Calculated properties

Compound & Space group & System & Method & Result & measured \\
\hline
arsenopyrite (iron arsenide sulfide) & - & (001)-plane biaxial strain: -0.75% & DFT-PBEsol & conduction-band effective mass 2.49 mₑ & - \\
HfSnS$_2$Se$_2$ & No. 156 & (0001)-plane biaxial strain: -3.6% & PBE0 & theoretical E$_g$^dir 2.450 eV & - \\
MgCu6O7 & C2/m & - & MACE-MPA-0 (machine-learned potential) & mean atomic volume 9.6 A^3/atom & - \\
CuTaO$_3$ & No. 63 & - & DFT-HSE06 & theoretical energy band gap 2.61 eV & CuTaO3 (R-3c): band gap 2.23 eV (powder, diffuse reflectance) \\